DFT results

Formula	Space group	System	Method	Result	measured
HgSe2Sn	-	2D sheet	PBEsol	DOS within ~0.2 eV of EF 0.389 states/eV per atom	-
Mo5Nb	Cmmm	-1% (001) biaxial strain	LDA	DOS within ~0.2 eV of EF 0.563 states/eV per atom	-
MoReS4	-	2D sheet, biaxially strained in plane by -1.5%	r²SCAN+SOC	DOS within ~0.2 eV of EF 0.416 states/eV per atom	-
SnPt2Se6	P-3m1	+3% biaxial strain in the (0001) plane	rev-vdW-DF2	DOS within ~0.2 eV of EF 0.232 states/eV per atom; ΔE vs. the undeformed cell 16.88 meV/atom; average in-plane stress (tensile positive) 3.915 GPa	-
C15 Cu2Mg	-	-	PBE	DOS within ~0.2 eV of EF 0.410 states/eV per atom	-
CdCuS2	P-4m2	external pressure of 2 GPa	PBE	DOS within ~0.2 eV of EF 0.767 states/eV per atom; ⟨vF⟩ 3.028 10⁵ m/s	-
fcc Co	-	-	r2SCAN	DOS within ~0.2 eV of EF 0.642 states/eV per atom; ⟨vF⟩ 5.466 10⁵ m/s; DOS spin polarization near EF -60.40 %; highest spin moment of any atom 1.958 μ_B	Co (cubic close-packed (fcc), nanocrystalline, Fm-3m): ordered moment = 1.8 μB (film, 21.6 nm, for Co, 300 K, SQUID magnetometry)
MoNi	P4/mmm	-	rSCAN	DOS within ~0.2 eV of EF 0.982 states/eV per atom; ⟨vF⟩ 4.125 10⁵ m/s	-
Al2GaGeMn2	P4mm	+1.6% (001) biaxial strain	LDA	DOS within ~0.2 eV of EF 0.426 states/eV per atom; DOS spin polarization near EF -12.68 %; highest spin moment of any atom 2.251 μ_B	-
Ag6AlAs	Pmm2	-	LDA	DOS within ~0.2 eV of EF 0.251 states/eV per atom	-
TiIrO4	I-4m2	+1% uniaxial strain along [110]	LDA	DOS within ~0.2 eV of EF 0.629 states/eV per atom	-
L12 FeNi3	Pm-3m	+1.5% uniaxial strain along [111], other dimensions held	PBEsol	DOS within ~0.2 eV of EF 0.714 states/eV per atom; ⟨vF⟩ 3.332 10⁵ m/s; DOS spin polarization near EF -58.94 %; highest spin moment of any atom 2.881 μ_B; ΔE vs. the undeformed cell 2.781 meV/atom; σ (uniaxial, tension positive) 6.072 GPa	unstrained FeNi3 (Cu3Au type (L1_2), Pm-3m): ordered moment = 2.97 μB (for Fe, 298 K, neutron diffraction and magnetization)
Hf2NbSc	Pmm2	-	optB88-vdW	DOS within ~0.2 eV of EF 0.947 states/eV per atom; ⟨vF⟩ 2.911 10⁵ m/s	-
LaLi3	Pm-3m	-	r2SCAN	DOS within ~0.2 eV of EF 1.351 states/eV per atom; ⟨vF⟩ 1.285 10⁵ m/s; relative energy E_rel (reference: Fm-3m structure) 89.14 meV/atom	-
B11 AgTi	-	uniaxially strained by -1.5% along [100]	PBE	DOS within ~0.2 eV of EF 0.498 states/eV per atom; ⟨vF⟩ 3.675 10⁵ m/s	-
AlCu	P3m1	-	vdW-DF-C09	DOS within ~0.2 eV of EF 0.319 states/eV per atom	-
Ga	Cmce	uniaxially strained by +2% along [010]	PBE	DOS within ~0.2 eV of EF 0.209 states/eV per atom; ⟨vF⟩ 7.951 10⁵ m/s	-
Hg2SSe	P4/mmm	-	PBEsol	DOS within ~0.2 eV of EF 0.469 states/eV per atom; ⟨vF⟩ 6.007 10⁵ m/s	-
Sc2Ni2Sn	P4/mbm	-	LDA	DOS within ~0.2 eV of EF 0.685 states/eV per atom	-
GeLi2MoS6	R-3	-	PBEsol	DOS within ~0.2 eV of EF 0.262 states/eV per atom	-
Ag3Cu2NiSn2	Amm2	-1.5% (010) biaxial strain	optB88-vdW	DOS within ~0.2 eV of EF 0.422 states/eV per atom; ΔE vs. the undeformed cell 2.531 meV/atom; average in-plane stress (tensile positive) -1.571 GPa	-
Ge2NiPd	P21/m	+0.5% (001) biaxial strain	PBE	DOS within ~0.2 eV of EF 0.364 states/eV per atom; ΔE vs. the undeformed cell 0.335 meV/atom; average in-plane stress (tensile positive) 0.819 GPa	-
TiPtSi4	Amm2	-	WC	DOS within ~0.2 eV of EF 0.511 states/eV per atom	-
FeB-type SiTi	Pnma	-	PBEsol	DOS within ~0.2 eV of EF 0.296 states/eV per atom	-
RuPd2NiGe2	P-4m2	-	r2SCAN	DOS within ~0.2 eV of EF 0.704 states/eV per atom	-
AlCTaTi	P-3m1	+3% (0001) biaxial strain	rev-vdW-DF2	DOS within ~0.2 eV of EF 0.311 states/eV per atom	-
D023 Al3Zr	I4/mmm	external pressure of 2.5 GPa	LDA	DOS within ~0.2 eV of EF 0.259 states/eV per atom	-
AuCuSn2	P-3m1	-	PBE	DOS within ~0.2 eV of EF 0.325 states/eV per atom; ⟨vF⟩ 11.53 10⁵ m/s	-
Ge2NiPt	Pmc21	uniaxially strained by +2.4% along [010]	r2SCAN	DOS within ~0.2 eV of EF 0.281 states/eV per atom	-
CSi3	P21/m	-	r2SCAN	DOS within ~0.2 eV of EF 0.132 states/eV per atom	-
CaGaPtZn	R3m	-	r2SCAN	DOS within ~0.2 eV of EF 0.441 states/eV per atom; ⟨vF⟩ 6.232 10⁵ m/s	-
C2Ge2Si3Sn	Pm	external pressure of 10 GPa	r2SCAN	DOS within ~0.2 eV of EF 0.184 states/eV per atom	-